HSE06 with spin-orbit coupling gives PbHgSeS (P3m1) a fraction of the CBM spin texture along a single axis (HSE06) of 50 %, a conduction-band-edge spin splitting calculated with HSE06 of 0.000 meV, a HSE06+SOC band gap of 1.19 eV, a HSE06 spin splitting at the valence band maximum of 84 meV, a Rashba parameter at the conduction band minimum (HSE06) of 0.22 eV Å and a HSE06-calculated overall uniaxial share of spin polarisation at the conduction band edge of 50 %.
HSE06 with spin-orbit coupling gives Zn2Sn2SbP3 (Pmm2) a fraction of the CBM spin texture along a single axis (HSE06) of 90 %, a conduction-band-edge spin splitting calculated with HSE06 of 0.000 meV, a HSE06+SOC band gap of 0.44 eV, a HSE06 VB-edge uniaxial spin fraction of 65 %, a HSE06 spin splitting at the valence band maximum of 0.000 meV and a Rashba parameter at the conduction band minimum (HSE06) of 0.13 eV Å.
HSE06 with spin-orbit coupling predicts that Ba4SbTe2F7 (R3m) has a fraction of the CBM spin texture along a single axis (HSE06) of 50 %, a conduction-band-edge spin splitting calculated with HSE06 of 48 meV, a HSE06+SOC band gap of 1.16 eV, a HSE06 spin splitting at the valence band maximum of 138 meV, a Rashba parameter at the conduction band minimum (HSE06) of 1.03 eV Å and a HSE06-calculated overall uniaxial share of spin polarisation at the conduction band edge of 50 %.
In the lab, SbF3 (Ama2) shows an optical gap of 4.3 eV (UV-vis-NIR absorption edge). HSE06 with spin-orbit coupling gives SbF3 (Ama2) a fraction of the CBM spin texture along a single axis (HSE06) of 100 %, a conduction-band-edge spin splitting calculated with HSE06 of 246 meV, a HSE06+SOC band gap of 5.58 eV, a HSE06 VB-edge uniaxial spin fraction of 69 %, a HSE06 spin splitting at the valence band maximum of 20 meV and a Rashba parameter at the conduction band minimum (HSE06) of 1.11 eV Å.
In the lab, InSe (R3m) shows a band gap of 1.35 eV (at an unstated temperature, from exciton peaks in transmission). HSE06 with spin-orbit coupling predicts that rhombohedral InSe (indium monoselenide) (R3m) has a fraction of the CBM spin texture along a single axis (HSE06) of 50 %, a conduction-band-edge spin splitting calculated with HSE06 of 0.000 meV, a HSE06+SOC band gap of 1.11 eV, a HSE06 VB-edge uniaxial spin fraction of 50 %, a HSE06 spin splitting at the valence band maximum of 3 meV and a Rashba parameter at the conduction band minimum (HSE06) of 0.07 eV Å.
HSE06 with spin-orbit coupling predicts that tetragonal BiLaO<sub>4</sub>Pb (I4mm) has a fraction of the CBM spin texture along a single axis (HSE06) of 50 %, a conduction-band-edge spin splitting calculated with HSE06 of 132 meV, a HSE06+SOC band gap of 1.66 eV, a HSE06 spin splitting at the valence band maximum of 49 meV, a HSE06-calculated overall uniaxial share of spin polarisation at the conduction band edge of 50 % and a direct–fundamental bandgap difference ΔE<sub>g</sub> in HSE06 with SOC of 0.44 eV.
Experiment gives AsKSn (P63mc) a band gap of 0.65 eV (powder, diffuse reflectance). HSE06 with spin-orbit coupling gives hexagonal AsKSn (P6<sub>3</sub>mc) a fraction of the CBM spin texture along a single axis (HSE06) of 50 %, a conduction-band-edge spin splitting calculated with HSE06 of 8 meV, a HSE06+SOC band gap of 0.78 eV, a HSE06 VB-edge uniaxial spin fraction of 50 %, a HSE06 spin splitting at the valence band maximum of 56 meV and a Rashba parameter at the conduction band minimum (HSE06) of 0.60 eV Å.
HSE06 with spin-orbit coupling gives orthorhombic AsBiCa<sub>2</sub>Cd (Cmc2<sub>1</sub>) a fraction of the CBM spin texture along a single axis (HSE06) of 86 %, a conduction-band-edge spin splitting calculated with HSE06 of 32 meV, a HSE06+SOC band gap of 0.55 eV, a HSE06 spin splitting at the valence band maximum of 17 meV, a Rashba parameter at the conduction band minimum (HSE06) of 1.05 eV Å and a Rashba parameter at the valence band maximum (HSE06) of 0.75 eV Å.
HSE06 with spin-orbit coupling gives trigonal AgISeSn (P3m1) a fraction of the CBM spin texture along a single axis (HSE06) of 50 %, a conduction-band-edge spin splitting calculated with HSE06 of 2 meV, a HSE06+SOC band gap of 1.84 eV, a HSE06 spin splitting at the valence band maximum of 45 meV, a Rashba parameter at the conduction band minimum (HSE06) of 0.19 eV Å and a HSE06-calculated overall uniaxial share of spin polarisation at the conduction band edge of 50 %.
HSE06 with spin-orbit coupling gives trigonal CuI<sub>2</sub>PoSb (P3m1) a fraction of the CBM spin texture along a single axis (HSE06) of 50 %, a conduction-band-edge spin splitting calculated with HSE06 of 157 meV, a HSE06+SOC band gap of 0.21 eV, a HSE06 VB-edge uniaxial spin fraction of 50 %, a HSE06 spin splitting at the valence band maximum of 295 meV and a Rashba parameter at the conduction band minimum (HSE06) of 2.55 eV Å.
HSE06 with spin-orbit coupling predicts that rhombohedral Bi<sub>3</sub>Br<sub>7</sub>Te (R3m) has a fraction of the CBM spin texture along a single axis (HSE06) of 50 %, a conduction-band-edge spin splitting calculated with HSE06 of 13 meV, a HSE06+SOC band gap of 1.80 eV, a HSE06 VB-edge uniaxial spin fraction of 50 %, a HSE06 spin splitting at the valence band maximum of 100 meV and a Rashba parameter at the conduction band minimum (HSE06) of 0.40 eV Å.
HSE06 with spin-orbit coupling gives cubic BaPtSe (P2<sub>1</sub>3) a fraction of the CBM spin texture along a single axis (HSE06) of 33 %, a conduction-band-edge spin splitting calculated with HSE06 of 5 meV, a HSE06+SOC band gap of 0.78 eV, a HSE06 spin splitting at the valence band maximum of 142 meV, a HSE06 k-linear spin-splitting coefficient at the CBM of 0.22 eV Å and a HSE06-calculated overall uniaxial share of spin polarisation at the conduction band edge of 33 %.
HSE06 with spin-orbit coupling gives BiInSe2S (R3m) a fraction of the CBM spin texture along a single axis (HSE06) of 50 %, a conduction-band-edge spin splitting calculated with HSE06 of 113 meV, a HSE06+SOC band gap of 0.55 eV, a HSE06 VB-edge uniaxial spin fraction of 50 %, a HSE06 spin splitting at the valence band maximum of 140 meV and a Rashba parameter at the conduction band minimum (HSE06) of 1.62 eV Å.
HSE06 with spin-orbit coupling predicts that TlCdAsTe3 (R3m) has a fraction of the CBM spin texture along a single axis (HSE06) of 50 %, a conduction-band-edge spin splitting calculated with HSE06 of 25 meV, a HSE06+SOC band gap of 0.37 eV, a HSE06 spin splitting at the valence band maximum of 170 meV, a Rashba parameter at the conduction band minimum (HSE06) of 1.09 eV Å and a HSE06-calculated overall uniaxial share of spin polarisation at the conduction band edge of 50 %.
HSE06 with spin-orbit coupling predicts that trigonal GaGe<sub>3</sub>HTe<sub>4</sub> (P3m1) has a fraction of the CBM spin texture along a single axis (HSE06) of 96 %, a conduction-band-edge spin splitting calculated with HSE06 of 12 meV, a HSE06+SOC band gap of 0.07 eV, a HSE06 spin splitting at the valence band maximum of 343 meV, a Rashba parameter at the conduction band minimum (HSE06) of 0.61 eV Å and a HSE06-calculated overall uniaxial share of spin polarisation at the conduction band edge of 69 %.
HSE06 with spin-orbit coupling gives MgSb2Po2I4 (P3m1) a fraction of the CBM spin texture along a single axis (HSE06) of 50 %, a conduction-band-edge spin splitting calculated with HSE06 of 248 meV, a HSE06+SOC band gap of 0.16 eV, a HSE06 VB-edge uniaxial spin fraction of 50 %, a HSE06 spin splitting at the valence band maximum of 402 meV and a Rashba parameter at the conduction band minimum (HSE06) of 2.33 eV Å.